Simulation summary

## Rb4KTl3Br8 [R-3m, rhombohedral]
r2SCAN+rVV10 results
average volume per atom: 37.9 Å³/atom

## CoPd9Zn2 [P4/mmm]
r2SCAN meta-GGA results
average volume per atom: 14.4 Å³/atom

## La2IrIn [Cmcm, orthorhombic]
r2SCAN meta-GGA results
average volume per atom: 29.1 Å³/atom

## Pt3Rh2Se10 [P-3m1, trigonal]
r2SCAN+rVV10 results
average volume per atom: 20.2 Å³/atom

## CuHg3S4 [Pmn21]
r2SCAN meta-GGA results
average volume per atom: 23.4 Å³/atom

## CuRuO(AsO4) [P-1, triclinic]
r2SCAN meta-GGA results
average volume per atom: 11.1 Å³/atom

## C2H4CdCl2N4 [P21/c]
r2SCAN+rVV10 results
average volume per atom: 12.2 Å³/atom
expt.: volume = 12.61 Å³/atom (298 K, diffraction)

## Rb3H6TeO6Cl3 [R-3c, rhombohedral]
r2SCAN meta-GGA results
average volume per atom: 17.1 Å³/atom

## CaBi7Ti6O24 [P1, triclinic]
r2SCAN meta-GGA results
average volume per atom: 12.8 Å³/atom

## Na3CeBi3Se8 [R-3m, rhombohedral]
r2SCAN+rVV10 results
average volume per atom: 28.0 Å³/atom

## C7H16N6O3 [P-1, triclinic]
r2SCAN+rVV10 results
average volume per atom: 8.1 Å³/atom

## Ni2CoV3(PO4)6 [P1]
r2SCAN+U results
average volume per atom: 11.7 Å³/atom